DFT results

Crystal	Space group	System	Functional	Remark	Cell volume per atom [Å³ per atom]	observed
HgCl2	#225	-	rev-vdW-DF2	-	24	HgCl2 (Pnma): volume = 27.37 Å³/atom (diffraction)
Ba3ZrTi2O9	#38	-0.5% biaxial strain in the (001) plane	rigid-ion Morse (force field)	doubtful	13	-